DFT results

Formula  Symmetry  Case  Functional  Result  experimental value
Hg2BrF3  Cm  -  the Wannier-Mott model (on r2SCAN's masses and permittivity)  exciton radius in the hydrogenic Wannier-Mott model 3.9 angstrom; exciton binding energy in the hydrogenic Wannier model 0.520 eV  -
Ti2PbSrO6  No. 107  -  DFT-HSE06  calculated direct band gap 3.60 eV  -
PbCs2F4  No. 41  -  DFT-r2SCAN  minimum principal converse piezoelectric coefficient d with the field along the polar axis -23.3 pC/N; highest piezoelectric charge constant in shear 49.4 pC/N; k²_max (thickness-shear mode) 13.5 %  -
BiSbS3  No. 160  -  DFT-r2SCAN  formation energy -0.31 eV/atom  -
Al2Th3C4  No. 10  -  r2SCAN, from the Fermi surface  mean plasma energy ħω_p 2.60 eV  -
MgZrSi  Pnma  wavelength: 633, thickness: 10  DFT-PBEsol  C* (CIE L*C*h) 0.00; solar absorptance of a flat surface 46 %; luminous transmittance T_lum at a film thickness of 10 nm 23 %; width of the hyperbolic energy window 0.00 eV  -
Tl2Te3  No. 9  -  r2SCAN+rVV10  formation energy -0.18 eV/atom  Tl2Te3 (C2/c): formation enthalpy -90.2 kJ/mol, or -0.187 eV per atom (at 298 K, by electromotive force measurements)
Be2CuRh  No. 225  -  linear response in r2SCAN  r2SCAN electron-phonon coupling strength 0.33  -
Na3BN2  P42/mnm  -  r2SCAN+rVV10  formation energy -0.64 eV/atom  -
InThI  P4/nmm  -  r2SCAN+rVV10  volume 30.4 Å^3/atom  -
GaAsO4  No. 20  -  DFT-HSE06  net spin moment 0.00 μB/atom  -
SnHgK2Te4  No. 121  -  an independent-particle absorption spectrum (r2SCAN+rVV10, shifted to HSE06's gap)  refractive-index anisotropy at 589 nm 1.130; real part of the complex refractive index at 589 nm 3.60; calculated absorption onset offset E_onset − Eg 0.51 eV  -
GeS2  No. 62  gap: HSE06, wavelength: 589, thickness: 500  r2SCAN with independent particles and HSE06's gap, at long wavelengths  zero-frequency IPA refractive index n(0) 2.32; zero-frequency birefringence at the independent-particle level 0.033  GeS2 (amorphous): refractive index 2.1635 (at 532 nm)
BiPdSe  P213  -  r2SCAN, from the optical spectrum  ħω_p (Drude) 2.85 eV  -
GaCuI4  No. 82  -  r2SCAN, of the electrons alone  birefringence Δn 0.105; refractive index n 2.206  -
CaBeAsF  R-3m  -  DFT-r2SCAN  calculated energy band gap 1.61 eV  -